First-principles data

* CsRbFCl in P4mm, No. 99: PBE V/N 36 Å3/atom
* W2SeTe3 in P3m1, -1.6% biaxial strain in the (0001) plane: rev-vdW-DF2 V/N 24 Å3/atom
* AgInOS in P3m1: PBE V/N 20 Å3/atom
* YSc2N3 in C2/m, +0.75% uniaxial strain along [010]: LDA V/N 12 Å3/atom
* ZnPb4Se5 in I-4m2, No. 119: PET-OMAD-S (machine-learned potential) V/N 34 Å3/atom
* TaSTe in P-6m2, No. 187: LDA V/N 21 Å3/atom
* 10H-ZnS in P6_3mc, No. 186, uniaxially strained by +1.5% along [0001]: Stillinger-Weber (force field) V/N 20 Å3/atom [experimental value: unstrained ZnS (10-layer polytype, P63mc): volume 19.76 Å³/atom (diffraction)]
* tetragonal perovskite BaTiO3: rigid-ion Morse (force field) (remark: doubtful) V/N 13 Å3/atom [experimental value: volume 12.86 Å³/atom (diffraction)]
* LuNbO4 in P-4m2, No. 115, at a pressure of 7.5 GPa: PBE V/N 11 Å3/atom
* Ti2MnSn in Fm-3m, No. 225: TPSS (remark: doubtful) V/N 16 Å3/atom
* ordered Ge0.2Si0.8C in P3m1, No. 156: PBEsol V/N 11 Å3/atom
* MoFeIr2B2 in Pmn21, +1% biaxial strain in the (010) plane: PBEsol V/N 11 Å3/atom
* ordered Si0.5Ge0.5 in I-4m2, No. 119, uniaxially strained by +1% along [110]: r2SCAN V/N 22 Å3/atom
* MoCoSi4 in R-3m, No. 166, at a pressure of 1.5 GPa: optB88-vdW V/N 14 Å3/atom
* Mn3Ge in Pm-3n, No. 223: PBEsol V/N 11 Å3/atom
* B-type Sc2O3 in C2/m, +3% uniaxial strain along [001]: MACE-MPA-0 (machine-learned potential) V/N 12 Å3/atom [experimental value: unstrained Sc2O3 (Ia-3): volume 11.80 Å³/atom (diffraction)]
* ZrTi5N6 in C2/m, No. 12, uniaxially strained by +0.5% along [100]: PET-OMAD-S (machine-learned potential) V/N 10 Å3/atom
* BaAlBO3F2 in P-62c, No. 190: PBEsol V/N 12 Å3/atom [experimental value: BaAlBO3F2 (P63/m): volume 12.12 Å³/atom (diffraction)]
* CsCu3S2 in C2/m, No. 12: r2SCAN V/N 20 Å3/atom
* AuPd2Sn in Ama2, No. 40: PBEsol V/N 16 Å3/atom
* ferruccite (NaBF4): r2SCAN V/N 12 Å3/atom [experimental value: volume 12.11 Å³/atom (diffraction)]
* ordered Sn0.125Si0.375Ge0.5 in R3m, No. 160, biaxial ε_∥ = -2.4%, (10-10) plane: LDA V/N 22 Å3/atom
* tiemannite (HgSe), at a pressure of 1 GPa: PET-MAD-S 1.6 (machine-learned potential) V/N 29 Å3/atom [experimental value: HgSe (F-43m) at ambient pressure: volume 27.98 Å³/atom (diffraction)]
* Zr5Al2C3 in R-3m: PET-MAD-S 1.6 (machine-learned potential) V/N 17 Å3/atom
* ordered Cd0.5Zn0.5Se in R3m, No. 160, biaxial ε_∥ = +3%, (0001) plane: PBEsol+D3 V/N 26 Å3/atom
* CoNiSi4 in C2/m, +2% biaxial strain in the (001) plane: GFN1-xTB (tight binding) V/N 14 Å3/atom
* AgBiO2 in R-3m, No. 166: LAK V/N 19 Å3/atom
* NaPbI3 in Pm-3m: PET-OMat-S (machine-learned potential) V/N 51 Å3/atom
* VZr2NbSi4 in Pmm2: PBE V/N 17 Å3/atom
* AgInPCl in P3m1, No. 156: PBE V/N 27 Å3/atom
* BaPd2CSe in P4mm, No. 99, biaxial ε_∥ = +2%, (100) plane: PET-MAD-S 1.6 (machine-learned potential) V/N 20 Å3/atom
* GeNiSi in F-43m, No. 216: PBE V/N 15 Å3/atom